First-principles data

r2SCAN+SOC gives the Ga<sub>2</sub>GePd<sub>8</sub>(010) surface (Immm, no. 71) (10.5 Å thin film) a vacuum work function of 4.81 eV.
MEAM (force field) gives the Cu<sub>2</sub>Pt<sub>3</sub>(10-10) surface (P-3m1, no. 164) (9.4 Å thin film) a γ<sub>surf</sub> of 1.88 J/m^2.
HSEsol gives Cd<sub>5</sub>Hg<sub>2</sub>MgTe<sub>8</sub> (Pm, no. 6) a calculated electronic band gap of 1.00 eV.
HSE06 predicts that As<sub>2</sub>Rb<sub>2</sub>Sn (Ibam, no. 72) has a cell parameter a of 7.539 Å, a lattice parameter b of 14.10 Å and a lattice parameter c of 6.982 Å. In the lab, it shows a = 7.454, b = 13.974, c = 6.942 Å (diffraction, on the paper's own axes).
r²SCAN predicts that the CoCuSn<sub>6</sub>(10-10) surface (R-3, no. 148) (3.5 Å thin film) has a calculated electronic band gap of 0.00 eV.
r2SCAN+D3(BJ) predicts that Cu substituting for Zn (site 5 of 5) in Mg2Zn5S6Se (R3m) (1 in 15) (remark: doubtful: it includes the strain energy of another functional's geometry) has a substitution energy of 2.10 eV.
HSE03 gives In<sub>3</sub>Se<sub>4</sub> (C2/m, no. 12) a DOS within ~0.2 eV of E<sub>F</sub> of 0.156 states/eV per atom.
HSE06 gives the Pd<sub>7</sub>V(100) surface (I4/mmm, no. 139) (3.9 Å thin film) (remark: doubtful: it includes the strain energy of another functional's geometry) a γ<sub>surf</sub> of 1.48 J/m^2.